Simulation summary

[r²SCAN+rVV10] PdS2 (C2/m), no spin: volume = 18.4 Å³/atom; vs lab value: PdS2 (Pbca): volume 18.99 Å³/atom (diffraction)
[r2SCAN] Cs4BiB3N6 (Im-3m): volume = 20.1 Å³/atom
[r2SCAN] Ti₂V₄CoGa₃ (R-3m, no. 166): volume = 14.2 Å³/atom
[r²SCAN+U] AlRhO₃ (R3c, no. 161), spin-unpolarized: volume = 9.6 Å³/atom
[r²SCAN+rVV10] Mg3Sb2As4 (R-3m): volume = 23.6 Å³/atom
[r²SCAN+U] LaMnF6 (Pnma): volume = 13.3 Å³/atom
[r²SCAN+rVV10] LiCuIn₂Te₄ (Pc, no. 7): volume = 31.2 Å³/atom
[r²SCAN+U] Cu₂GeO₄ (I4₁/a, no. 88): volume = 11.7 Å³/atom
[rev-vdW-DF2] La₃CuS₅ (P6₃cm, no. 185): volume = 22.6 Å³/atom
[r²SCAN+rVV10] YAl₄N₅ (Pca2₁, no. 29): volume = 11.4 Å³/atom
[r²SCAN+rVV10] Nb₂MoTe₄ (P1, no. 1): volume = 26.8 Å³/atom
[HSE06] CsFeO2 (P213): volume = 18.9 Å³/atom